DFT results

Measurements on HfFe6Ge6 (P6/mmm) find an ordered moment of 1.9 μB (for Fe, at a low temperature, by neutron diffraction, on a powder).
Q: What does BLYP give for HfFe6Ge6 in P6/mmm (-2.4% biaxial strain in the (10-10) plane)?
A: The DOS near E_F (about ±0.4 eV) is 0.945 states/eV per atom, the spin polarization near the Fermi level is -39.99 % and the largest atomic spin magnetic moment is 1.396 μ_B.

Task: estimate the rev-vdW-DF2 result for elemental phosphorus in Pa3̄, #205 (pressure: 3 GPa) (remark: doubtful).
Answer: DOS near E_F (about ±0.4 eV) 0.382 states/eV per atom

Q: What does PBEsol give for MgSiB₄ in P6/mmm, #191?
A: The DOS near E_F (about ±0.4 eV) is 0.158 states/eV per atom.

Task: estimate the MS1 result for Ir₂Sb₅O₁₂ in C2/m, #12 (cell parameters taken from Ir₂Bi₅O₁₂).
Answer: DOS near E_F (about ±0.4 eV) 0.278 states/eV per atom

Task: estimate the PBEsol result for Ir₂NiCuAl₂ in P4mm, #99 (-2.4% [110] uniaxial strain).
Answer: DOS near E_F (about ±0.4 eV) 0.553 states/eV per atom, E_strain 7.093 meV atom⁻¹ and uniaxial stress σ (positive in tension) -7.144 GPa

Q: What does LDA give for Ta₄Ru₂NiAl₉ in P4mm, #99 ((001) plane strained biaxially by -1.5%)?
A: The DOS near E_F (about ±0.4 eV) is 0.672 states/eV per atom.

Task: estimate the TPSS result for Ta₃WAs₄ in Cc, #9.
Answer: DOS near E_F (about ±0.4 eV) 0.411 states/eV per atom

Task: estimate the optPBE-vdW result for Al₇N₅P₂ in R3m, #160.
Answer: DOS near E_F (about ±0.4 eV) 0.101 states/eV per atom

Q: What does PBEsol give for HfCuSn in Pnma?
A: The DOS near E_F (about ±0.4 eV) is 0.390 states/eV per atom.

Task: estimate the SCAN result for Ni₄B₃ in Pnma, #62 (pressure: 9 GPa).
Answer: DOS near E_F (about ±0.4 eV) 0.317 states/eV per atom

Q: What does LDA give for Sc5SiSe4S in C2/m (-3% biaxial strain in the (001) plane)?
A: The DOS near E_F (about ±0.4 eV) is 0.240 states/eV per atom.

Q: What does HSE06 give for FeCoNi₆ in Cmcm, #63 (under biaxial strain of +1% in the (010) plane, other dimensions fixed)?
A: The DOS near E_F (about ±0.4 eV) is 0.303 states/eV per atom, the spin polarization near the Fermi level is -28.90 % and the largest atomic spin magnetic moment is 3.424 μ_B.

Task: estimate the rVV10 result for VSn3SSe7 in P3m1.
Answer: DOS near E_F (about ±0.4 eV) 0.359 states/eV per atom, spin polarization near the Fermi level 59.84 % and largest atomic spin magnetic moment 1.492 μ_B

Task: estimate the HSE12 result for TaV₃Co₄Ge₄ in Pm, #6.
Answer: DOS near E_F (about ±0.4 eV) 0.219 states/eV per atom

Task: estimate the r²SCAN result for Bi₂Sn₃P₆ in R3m, #160 (cell parameters taken from Bi₂Sn₃As₆).
Answer: DOS near E_F (about ±0.4 eV) 0.224 states/eV per atom

Task: estimate the r²SCAN+rVV10 result for TiNbPt₁₄ in P1̄, #2.
Answer: DOS near E_F (about ±0.4 eV) 0.823 states/eV per atom

Task: estimate the optB88-vdW result for Zr3NiLiCuAl3 in P-62c (at 12 GPa).
Answer: DOS near E_F (about ±0.4 eV) 0.619 states/eV per atom

Q: What does rev-vdW-DF2 give for NbMo3Se6Te2 in P3m1?
A: The DOS near E_F (about ±0.4 eV) is 0.310 states/eV per atom.

Q: What does r²SCAN give for Pt₃AuSn₈ in R3̄, #148 (pressure: 1.5 GPa)?
A: The DOS near E_F (about ±0.4 eV) is 0.468 states/eV per atom.

Q: What does r²SCAN+SOC give for Lu8AsP3Sb4 in I4/mmm?
A: The DOS near E_F (about ±0.4 eV) is 0.100 states/eV per atom.

Task: estimate the PBEsol result for LiScPdGe in P4222.
Answer: DOS near E_F (about ±0.4 eV) 0.516 states/eV per atom and relative energy vs. F4̄3m ordering 303.5 meV atom⁻¹

Q: What does PBEsol give for ordered Ti₄Mo₀.₅W₀.₅Co₃ in I4/mmm, #139?
A: The DOS near E_F (about ±0.4 eV) is 1.007 states/eV per atom.

Task: estimate the MN12-SX result for Nb₂MoReSe₈ in P3m1, #156 ((0001) plane strained biaxially by -3%).
Answer: DOS near E_F (about ±0.4 eV) 0.409 states/eV per atom

Q: What does PBEsol give for MgCdCu₃Sn in P6₃mc, #186?
A: The DOS near E_F (about ±0.4 eV) is 0.227 states/eV per atom.